r2SCAN+rVV10 predicts that ZrAl2PbO6 (P-3m1) has a cell volume per atom of 12.1 Å³/atom.
PET-OMat-S (machine-learned potential) predicts that GaInCu4TiSc (P4/mmm) has a cell volume per atom of 15.9 Å³/atom.
DFT (r2SCAN) gives LuYCl6 (Fm-3m) a cell volume per atom of 35.4 Å³/atom.
PET-MAD-S 1.6 (machine-learned potential) predicts that V2Pd2C (R-3m) has a cell volume per atom of 12.4 Å³/atom.
MACE-MPA-0 (machine-learned potential) gives LaCeCuO4 (Cmcm) a cell volume per atom of 14.0 Å³/atom.
PET-MAD-S 1.6 (machine-learned potential) gives In2BaP2 (C2/m) a cell volume per atom of 28.1 Å³/atom. In the lab, In2BaP2 (P21/m) shows a volume of 26.92 Å³/atom (90 K, diffraction).
DFT (r2SCAN) predicts that Ta3Nb5 (Im-3m) has a cell volume per atom of 18.0 Å³/atom.
DFT (r2SCAN) predicts that Ru4Ti3Ta (Im-3m) has a cell volume per atom of 14.8 Å³/atom.
DFT (r2SCAN) gives GaNiZr4 (P4/mcc) a cell volume per atom of 19.4 Å³/atom.
r2SCAN-L predicts that GaCd2LiSe2S2 (Fmm2) has a cell volume per atom of 24.4 Å³/atom.
PET-OMat-S (machine-learned potential) gives Pd2NpGe2 (I4/mmm) a cell volume per atom of 18.6 Å³/atom.
r2SCAN+D3(BJ) predicts that MgBi2F12 (P-1) has a cell volume per atom of 13.5 Å³/atom.
DFT (PBEsol) predicts that CoTiSi (P21/m) has a cell volume per atom of 12.6 Å³/atom.
DFT (PBEsol) predicts that Sc3InO6 (Cm) has a cell volume per atom of 12.3 Å³/atom.
DFT (PBEsol) predicts that ordered Mg0.5Cd0.5O (Pmmn) has a cell volume per atom of 11.2 Å³/atom.
PET-MAD-S 1.6 (machine-learned potential) predicts that K2SiF2Br2Cl2 (Fmmm) has a cell volume per atom of 24.5 Å³/atom.
PET-OMAD-S (machine-learned potential) predicts that CuAuCs2Se2 (C2/m) has a cell volume per atom of 36.6 Å³/atom.
Stillinger-Weber (force field) gives ordered CdS0.2Se0.2Te0.6 (Cm) a cell volume per atom of 30.7 Å³/atom.
EAM (force field) predicts that PtAu (P63/mmc) has a cell volume per atom of 16.0 Å³/atom.
hybrid DFT (HSE06) predicts that Cu4PbCa3As4F4 (I4mm) has a cell volume per atom of 17.4 Å³/atom.
rVV10 predicts that ordered Sn0.8Ge0.2S0.2Se1.8 (Cm) has a cell volume per atom of 26.0 Å³/atom.
HSE12s+SOC predicts that In2SbSe (C2/m) has a cell volume per atom of 26.3 Å³/atom.
EAM (force field) predicts that NiFe3 (Fm-3m) has a cell volume per atom of 11.7 Å³/atom.
PET-OMat-S (machine-learned potential) predicts that ordered Ba0.5Sr0.5Rh3Zn2 (P6/mmm) has a cell volume per atom of 18.3 Å³/atom.